Calculated properties

WC gives a sheet of RuPO3 a theoretical band gap Eg of 0.00 eV.
DFT-PBEsol predicts that W3MoSi8 (space group Immm) has a cell volume per atom of 13.4 Å^3/atom.
In the lab, W (Im-3m) shows a volume of 15.85 Å³/atom (298 K, diffraction). DFT-PBEsol gives body-centered cubic tungsten a cell volume per atom of 15.7 Å^3/atom.
PET-OMat-S (machine-learned potential) gives CdHgSTe (space group No. 156) a c44 of 7.21 GPa, a Voigt-Reuss-Hill Poisson ratio ν_VRH of 0.394, a longitudinal acoustic velocity (polycrystalline average) of 2.867 km/s, a vt (polycrystal) of 1.200 km/s and a θD from elastic constants of 127.8 K.